Zn$_3$BeS$_4$ [#115] was studied in HSE06, where its calculated smallest direct gap equals 3.901 eV. Within optB88-vdW, PbSn$_2$SiO$_8$ [#35] is found to have a calculated smallest direct gap of 0.491 eV. Within RS-DDH, ordered Sc$_{0.25}$In$_{0.5}$Al$_{0.25}$N [#65] (P = 4.5 GPa) is found to have a calculated smallest direct gap of 2.161 eV. delta-gallium(II) selenide [#186] (+2% uniaxial strain parallel to [1$\bar{1}$00]) was studied in HSE06+D3(BJ), where its calculated smallest direct gap equals 1.660 eV. When GaSe (P63mc) is measured, the band gap is 2.3 eV (film, 3 layers, 77 K, scanning tunnelling spectroscopy). GeSi$_2$ [#74] was studied in N12-SX, where its calculated smallest direct gap equals 1.706 eV. ordered Mg$_{0.5}$Hg$_{0.5}$S [#166] was studied in DD-RSH-CAM, where its calculated smallest direct gap equals 3.447 eV. Within HSE12s, CsRb$_2$TeH [#123] is found to have a calculated smallest direct gap of 3.080 eV. Within DD-r2SCANH+SOC, MgLa2SiO6 [I4/m] (-2.4% biaxial strain in the (001) plane) is found to have a calculated smallest direct gap of 5.689 eV. Within vdW-DF3-opt1, InCuSr$_2$O$_3$S [#129] is found to have a calculated smallest direct gap of 0.799 eV. As measured, it has a band gap of 2.29 eV (powder, diffuse reflectance). Zr$_3$S$_4$Se$_2$ [#156] was studied in GW (G0W0@HSE06), where its calculated smallest direct gap equals 2.254 eV. Within r²SCAN, Pb$_2$BO$_3$Br [#150] is found to have a calculated smallest direct gap of 3.811 eV. In experiments on it, the band gap is 3.33 eV (UV absorption edge). CsZn4P2As [P4/mmm] was studied in SCAN0, where its calculated smallest direct gap equals 1.756 eV. Zn4Se3Te [Pmm2] was studied in GLLB-SC, where its calculated smallest direct gap equals 1.733 eV. GaAl4PAs4 [Imm2] was studied in r²SCAN, where its calculated smallest direct gap equals 1.889 eV. KGeSb [#186] was studied in PBEsol, where its calculated smallest direct gap equals 0.360 eV. Within HSE06, CdZnPb2SbP3 [P1] (at 8 GPa) is found to have a calculated smallest direct gap of 0.388 eV. Li2SiO3 [Cc] was studied in LDA, where its calculated smallest direct gap equals 5.392 eV. SnCdK$_2$S$_4$ [#82] (P = 2 GPa) was studied in r²SCAN, where its calculated smallest direct gap equals 2.356 eV. Within r2SCAN+rVV10, PbSrO$_2$ [#59] is found to have a calculated smallest direct gap of 1.553 eV. Within HSE06, HgCu$_2$SiS$_4$ [#7] is found to have a calculated smallest direct gap of 1.961 eV. Within evGW0@r2SCAN, NiSrF$_6$ [#148] (at the lattice parameters of CaNiF$_6$) is found to have a calculated smallest direct gap of 6.251 eV. Within r²SCAN, ordered Mg$_{0.5}$Hg$_{0.5}$Se [#11] is found to have a calculated smallest direct gap of 0.923 eV. Within HLE17, ZrHfN$_2$O [#107] is found to have a calculated smallest direct gap of 2.395 eV. Within TM, magnesium zirconium trioxide (MgZrO$_3$) [#74] is found to have a calculated smallest direct gap of 3.263 eV. Within HSE06+D3(BJ), Bi$_3$SbS$_3$Te$_3$ [#6] (-1.6% uniaxial strain parallel to [010]) is found to have a calculated smallest direct gap of 0.865 eV. AgInSnTe3Se [P1] was studied in PBE0-1/3, where its calculated smallest direct gap equals 2.614 eV. Ruddlesden–Popper Ti$_3$Sr$_4$O$_{10}$ was studied in PBEsol, where its calculated smallest direct gap equals 2.165 eV. Within PBEsol, TaSr$_2$NO$_3$ [#63] (under biaxial strain of -3.6% in the (010) plane) is found to have a calculated smallest direct gap of 0.727 eV. ordered Ga$_{0.4}$Al$_{0.6}$N [#160] was studied in TPSS, where its calculated smallest direct gap equals 2.653 eV. Measurements on Ga0.4Al0.6N (alloy, P63mc) find a band gap of 5.0 eV (film, 10 K, band-edge photoluminescence peak). YInSTe [R3m] was studied in HSE06, where its calculated smallest direct gap equals 2.533 eV. Within LDA, AgTlI2 [I4/mcm] (at 3 GPa) is found to have a calculated smallest direct gap of 1.091 eV. Bi$_2$Sr$_4$O [#139] was studied in r²SCAN, where its calculated smallest direct gap equals 1.426 eV.